Q: What does r2SCAN give for Hf$_{2}$GeAs$_{3}$ (P$\bar{4}$m2, no. 115)?
A: The length of lattice vector a is 3.695 angstrom, the c is 8.187 angstrom, the ρ$_{calc}$ is 9.724 g/cc and the average distance from each atom to its closest neighbor is 2.720 angstrom.

Q: What does r2SCAN give for Cs2SrZn2Se4 (C2/m)?
A: The length of lattice vector a is 16.50 angstrom, the b-axis length is 4.278 angstrom, the c is 8.524 angstrom, the ρ$_{calc}$ is 4.694 g/cc, the average distance from each atom to its closest neighbor is 2.774 angstrom and the lattice angle β of the conventional cell is 109.8 degrees.

Q: What does r2SCAN give for ordered CaMg$_{1.5}$Zn$_{0.5}$ (R$\bar{3}$m, no. 166)?
A: The length of lattice vector a is 6.061 angstrom, the c is 14.64 angstrom, the ρ$_{calc}$ is 2.336 g/cc and the average distance from each atom to its closest neighbor is 3.168 angstrom.

Task: estimate the r2SCAN result for BeZnSe$_{2}$ (R3m, no. 160) (+1% [0001] uniaxial strain).
Answer: length of lattice vector a 3.823 angstrom, c 19.03 angstrom, ρ$_{calc}$ 4.803 g/cc, average distance from each atom to its closest neighbor 2.298 angstrom, shortest center-to-vertex distance in the Zn coordination polyhedron 2.406 angstrom and longest Zn–X distance (X = first-shell neighbor) 2.451 angstrom

Q: What does r2SCAN give for AgPb$_{2}$Br$_{5}$ (C2/c, no. 15) (P = 0.5 GPa)?
A: The length of lattice vector a is 16.62 angstrom, the b-axis length is 7.108 angstrom, the c is 7.989 angstrom, the ρ$_{calc}$ is 6.522 g/cc, the average distance from each atom to its closest neighbor is 2.894 angstrom and the shortest center-to-vertex distance in the Pb coordination polyhedron is 2.952 angstrom.
In the lab, AgPb2Br5 (C2/c) shows a = 16.697, b = 7.053, c = 7.982 Å (crystal structure determination, on the paper's own axes).

Q: What does r2SCAN give for ZrMo (P4/nmm, no. 129)?
A: The length of lattice vector a is 3.217 angstrom, the c is 7.337 angstrom, the ρ$_{calc}$ is 8.187 g/cc and the average distance from each atom to its closest neighbor is 2.808 angstrom.

Task: estimate the r2SCAN result for Nb$_{3}$Au$_{2}$ (I4/mmm, no. 139).
Answer: length of lattice vector a 3.402 angstrom, c 15.29 angstrom, ρ$_{calc}$ 12.63 g/cc, average distance from each atom to its closest neighbor 2.845 angstrom, shortest center-to-vertex distance in the Au coordination polyhedron 2.843 angstrom and longest Au–X distance (X = first-shell neighbor) 3.402 angstrom
Experimentally, Nb3Au2 (I4/mmm) has a = 3.38, c = 15.18 Å (diffraction).

Task: estimate the r2SCAN result for In$_{2}$Al$_{2}$N$_{3}$P (C2, no. 5).
Answer: length of lattice vector a 10.57 angstrom, b-axis length 4.962 angstrom, c 5.002 angstrom, ρ$_{calc}$ 5.002 g/cc, average distance from each atom to its closest neighbor 2.027 angstrom and lattice angle β of the conventional cell 115.5 degrees

Task: estimate the r2SCAN result for ZnAlSbTe (R3m).
Answer: length of lattice vector a 4.348 angstrom, c 21.28 angstrom, ρ$_{calc}$ 4.886 g/cc, average distance from each atom to its closest neighbor 2.639 angstrom, shortest center-to-vertex distance in the Sb coordination polyhedron 2.615 angstrom and longest Sb–X distance (X = first-shell neighbor) 2.655 angstrom

Q: What does r²SCAN+D3(BJ) give for ZrTe$_{3}$ (P2$_{1}$/m, no. 11)?
A: The length of lattice vector a is 5.909 angstrom, the b-axis length is 3.929 angstrom, the c is 10.19 angstrom, the ρ$_{calc}$ is 6.713 g/cc, the average distance from each atom to its closest neighbor is 2.895 angstrom and the lattice angle β of the conventional cell is 97.49 degrees.
In experiments on it, a = 5.89, b = 3.93, c = 10.09 Å (monoclinic ZrTe3 chain structure, on the paper's own axes) and the density is 6970 kg/m³, or 6.97 g/cm³.

Q: What does r²SCAN+D3(BJ) give for TaMoS$_{3}$Se (P3m1, no. 156)?
A: The length of lattice vector a is 3.278 angstrom, the c is 12.46 angstrom, the ρ$_{calc}$ is 6.473 g/cc and the average distance from each atom to its closest neighbor is 2.455 angstrom.

Task: estimate the r2SCAN result for AgZn$_{2}$AlO$_{4}$ (I$\bar{4}$2m, no. 121).
Answer: length of lattice vector a 4.817 angstrom, c 8.354 angstrom, ρ$_{calc}$ 5.648 g/cc and average distance from each atom to its closest neighbor 1.891 angstrom

Q: What does r2SCAN give for infinite-layer SrCuO2 (P4/mmm) (-0.8% biaxial strain in the (001) plane)?
A: The length of lattice vector a is 3.874 angstrom, the c is 3.465 angstrom, the ρ$_{calc}$ is 5.848 g/cc, the average distance from each atom to its closest neighbor is 2.103 angstrom, the shortest center-to-vertex distance in the Sr coordination polyhedron is 2.599 angstrom and the longest Sr–X distance (X = first-shell neighbor) is 2.599 angstrom.
In experiments on unstrained SrCuO2 (Cmcm), the density is 5.32 g/cm³ (single crystal, X-ray density). In experiments on unstrained SrCuO2 (P4/mmm), a = 3.926, c = 3.432 Å (powder).

Task: estimate the r2SCAN result for rhombohedral LaGaO$_{3}$ (+2.4% (0001) biaxial strain).
Answer: length of lattice vector a 5.664 angstrom, c 13.16 angstrom, ρ$_{calc}$ 6.995 g/cc, average distance from each atom to its closest neighbor 2.094 angstrom, shortest center-to-vertex distance in the La coordination polyhedron 2.454 angstrom and longest La–X distance (X = first-shell neighbor) 2.454 angstrom
When unstrained LaGaO3 (R-3c) is measured, a = 5.543, c = 13.433 Å (diffraction). When unstrained LaGaO3 (perovskite, Pnma) is measured, the density is 7.208 g/cm³ (from unit-cell volume).

Q: What does r2SCAN give for SiSn (Imm2) (at 2 GPa)?
A: The length of lattice vector a is 4.211 angstrom, the b-axis length is 7.273 angstrom, the c is 7.236 angstrom, the ρ$_{calc}$ is 4.400 g/cc, the average distance from each atom to its closest neighbor is 2.458 angstrom and the shortest center-to-vertex distance in the Si coordination polyhedron is 2.351 angstrom.

Task: estimate the r2SCAN result for Hf$_{2}$AlN MAX phase.
Answer: length of lattice vector a 3.180 angstrom, c 14.28 angstrom, ρ$_{calc}$ 10.57 g/cc and average distance from each atom to its closest neighbor 2.412 angstrom